Simulation summary

PBEsol with the coupling to phonons predicts that intermetallic NbSn2 (Fddd, #70) has a Sommerfeld coefficient γ of 6.32 mJ/(mol K²). r²SCAN gives Cu2GaTe3 (Cc) a free path beyond which half of the heat is carried at 300 K by the Boltzmann equation in r2SCAN of 184.6 nm and a share of the heat-carrying phonons' scattering that is by four-phonon collisions at 300 K by the Boltzmann equation in r2SCAN of 17.6 %. r²SCAN predicts that the calcium zinc oxide Ca4ZnO5 (R-3m, #166) has a density of 3.96 g/cm³, an energy above competing phases of 52 meV/atom and a cohesive energy of 5.24 eV/atom. In the lab, MoSe2 (P63/mmc) shows a thermal conductivity of 35 W/(m K) (in the basal plane, 295 K, time-domain thermoreflectance). Boltzmann equation in r2SCAN+rVV10 predicts that 2H-MoSe2 (P63/mmc) has a share of the lattice thermal conductivity that is tunnelling between modes at 300 K by the Boltzmann equation in r2SCAN of 0.07 %, a ratio of the best direction's lattice thermal conductivity to the worst's at 300 K by the Boltzmann equation in r2SCAN of 15.74, a lattice thermal conductivity in its worst direction at 300 K by the Boltzmann equation in r2SCAN of 3.13 W/(m K), a mean width of the phonons, as a share of their frequency, at 300 K by the Boltzmann equation in r2SCAN of 0.30 % and a mean lattice thermal conductivity in r2SCAN with dispersion forces at 300 K of 33.9 W/(m K). r2SCAN+U gives O'3-NaNiO2 (C2/m) (temperature: 300) (remark: without scattering by spins) a lattice thermal conductivity in its best direction at 300 K by the Boltzmann equation in r2SCAN+U of 29.65 W/(m K), a mean lattice thermal conductivity with one isotope of each element at 300 K by the Boltzmann equation in r2SCAN+U of 17.33 W/(m K), a lattice thermal conductivity along a at 300 K by the Boltzmann equation in r2SCAN+U of 13.12 W/(m K), a lattice thermal conductivity along b at 300 K by the Boltzmann equation in r2SCAN+U of 29.65 W/(m K) and a lattice thermal conductivity along c at 300 K by the Boltzmann equation in r2SCAN+U of 8.58 W/(m K). Boltzmann equation in r2SCAN+rVV10, with Ta's mass set to 24.3 gives Mg2TaN3 (Cmc21) (temperature: 300, mass of: Ta, mass: 24.3) a share of the lattice thermal conductivity that is tunnelling between modes at 300 K by the Boltzmann equation in r2SCAN, with one element's mass changed of 0.69 %, a share of the heat-carrying phonons' scattering that is by four-phonon collisions at 300 K by the Boltzmann equation in r2SCAN, with one element's mass changed of 3.0 %, a free path beyond which half of the heat is carried at 300 K by the Boltzmann equation in r2SCAN, with one element's mass changed of 98.3 nm, a lattice thermal conductivity along a at 300 K by the Boltzmann equation in r2SCAN, with one element's mass changed of 44.27 W/(m K), a lattice thermal conductivity along b at 300 K by the Boltzmann equation in r2SCAN, with one element's mass changed of 48.47 W/(m K) and a lattice thermal conductivity along c at 300 K by the Boltzmann equation in r2SCAN, with one element's mass changed of 58.90 W/(m K). r²SCAN gives the iron cobalt germanide Fe5Co4Ge (R-3m, #166) a bulk modulus of 207 GPa. r²SCAN gives a (110)-oriented surface of iron nickel boride Fe2NiB (I-4, #82) a work function of 4.51 eV. r²SCAN predicts that the magnesium cadmium selenide MgCd2Se3 (Imm2, #44) has a lattice thermal conductivity in its best direction at 300 K by the Boltzmann equation in r2SCAN of 6.14 W/(m K). r²SCAN gives Tb2PdSb4 (P-4m2) a volume of 26.1 Å³/atom. r²SCAN gives the (221) surface of Mn3Co8Si5 (Pm-3m) a surface energy of 2.58 J/m2. r²SCAN predicts that the (061) surface of Ho2Mg3Ni2 (Cmmm) (no spin) has a surface energy of 1.08 J/m2.